Simulation summary

[DFT-PBE] Mg3O5Zn2 [#12], -1.5% uniaxial strain along [001] (remark: doubtful): harmonic mean of the directional hole effective masses = 0.961 m_e
[DFT-PBEsol] HgS2Se2Zn3 [#38], +2% biaxial strain in the (010) plane, other dimensions held: harmonic mean of the directional hole effective masses = 0.170 m_e, strain energy per atom = 6.995 meV/atom, mean in-plane stress σ∥ (positive = tensile) = 2.793 GPa
[DFT-PBE] PbFCl-type ClFSr, +2.4% biaxial strain in the (001) plane: average electron effective mass = 0.39 m_e
[GW (G₀W₀@PBE)] AlAsGaSb [#156], -1.6% biaxial strain in the (0001) plane: theoretical band-gap energy = 0.9 eV
[DFT-PBE] LaNaO6Ti2 [#121] (remark: doubtful): harmonic mean of the directional hole effective masses = 1.994 m_e
[MACE-MPA-0 (machine-learned potential)] GeO6Si2 [#21], -1.6% uniaxial strain along [100]: strain energy per atom = 1.491 meV/atom, uniaxial normal stress (compression negative) = -1.982 GPa
[PW91] C3HfSi3Ta5 [#8]: density of states within about 0.4 eV of the Fermi energy = 0.401 states/eV per atom
[DFT-r2SCAN] AgCu5Sn2 [Pmm2]: unit-cell parameter a = 4.329 Å, calculated density = 9.228 g/cm³, mean nearest-neighbor separation = 2.645 Å
[PET-OMat-S (machine-learned potential)] MnTe2 [#194] (remark: doubtful: it includes the strain energy of another functional's geometry): formation enthalpy = -0.2 eV per atom [experimental value: MnTe2 (Pa-3): formation enthalpy = -125.6 kJ/mol, or -0.4339 eV/atom]
[DFT-PBEsol] Cd4MgS6Zn [#156], +1.2% biaxial strain in the (10-10) plane: theoretical Eg^dir = 1.242 eV
[r2SCAN+rVV10] AsBr2PbSc [#187]: formation enthalpy = -0.8 eV per atom
[PET-MAD-S 1.6+D3(BJ) (machine-learned potential)] AsSbSe2Te [P2/m]: volume = 27 Å³ per atom
[GLLB-SC] Ag5Cl2PS4 [#38], -1.6% biaxial strain in the (010) plane: average electron effective mass = 0.25 m_e
[mBJ] alpha-AgS2Sb [#15]: harmonic mean of the directional hole effective masses = 1.415 m_e
[DFT-PBE] MnO4Ru [#65] (remark: doubtful): density of states within about 0.2 eV of the Fermi energy = 0.430 states/eV per atom, spin polarisation of the electronic states near the Fermi level = 38.99 %, largest atomic spin magnetic moment = 2.380 μ_B
[DFT-PBE] infinite-layer CuO2Sr [#123]: volume = 14 Å³ per atom
[DFT-PBE] PW [#186]: formation enthalpy = 0.1 eV per atom
[DFT-PBEsol] zinc-blende MnN [F-43m], -1% biaxial strain in the (110) plane: volume = 9 Å³ per atom
[PET-OMAD-S (machine-learned potential)] Au2P2Si [#63], at 1.5 GPa: volume = 19 Å³ per atom
[DFT-PBEsol] AsNbP3W [#8], at 8 GPa: volume = 15 Å³ per atom
[CHGNet 0.3.0 (machine-learned potential)] cubic H2Lu, +0.5% biaxial strain in the (111) plane: lowest optical phonon frequency at Γ (imaginary shown as negative) = 479.1 1/cm
[DFT-PBE] F4KNaNi [#42], -2% biaxial strain in the (110) plane: volume = 14 Å³ per atom
[AM05] fcc Ni: incompressibility = 228 GPa [experimental value: bulk modulus = 187.6 GPa (0 K)]
[DFT-PBE] Al2Ni [#11]: volume = 14 Å³ per atom
[GFN1-xTB (tight binding)] O2Ti [#227], +1.5% biaxial strain in the (001) plane: volume = 21 Å³ per atom [experimental value: unstrained O2Ti (P42/mnm): volume = 10.41 Å³/atom (diffraction)]
[DFT-r2SCAN] Hf4S5Se2Te [#8]: calculated density = 6.404 g/cm³, mean nearest-neighbor separation = 2.598 Å, unit-cell parameter a = 12.93 Å, unit cell dimension b = 7.517 Å, unit cell dimension c = 7.483 Å, angle between the a and c axes of the conventional cell = 124.2 °
[WC] Co3Fe4Ni [#65]: theoretical band-gap energy = 0.0 eV
[PBE+D3(BJ)] Cs2HgSe [Fm-3m]: average electron effective mass = 0.31 m_e
[PET-MAD-S 1.6 (machine-learned potential)] Ga3N4Y [#47]: formation enthalpy = -0.5 eV per atom
[DFT-r2SCAN] AgMn3Na5O6 [#15]: largest atomic spin magnetic moment = 4.380 μ_B
[HSE06+D3(BJ)] ScInN2 [R-3m], +4.5% uniaxial strain along [1-100] (remark: doubtful: it includes the strain energy of another functional's geometry): strain energy per atom = 45.20 meV/atom
[DFT (LDA)] AlCu2InTe4 [#82]: harmonic mean of the directional hole effective masses = 0.130 m_e